- Ta₄NbC₄ [I4/m, No. 87]: HISS+SOC computed electronic band gap 0.00 eV
- Ni₂Cu₂AlIn₂ [Amm2, No. 38]: r2SCAN+rVV10 (remark: doubtful: it includes the strain energy of another functional's geometry) E_form -0.11 eV/atom
- CuCNS [Cmc21]: HSE06 computed electronic band gap 3.49 eV; vs lab value: CuCNS (beta, hexagonal (rhombohedral), R3m): band gap = 3.6 eV (powder, UV-visible absorption)
- Ti4Pt4GeSi3 [I-42m], Pb substituting for Si (site 2 of 2), 1 in 6: MACE-MPA-0 (machine-learned potential) energy of substitution 1.82 eV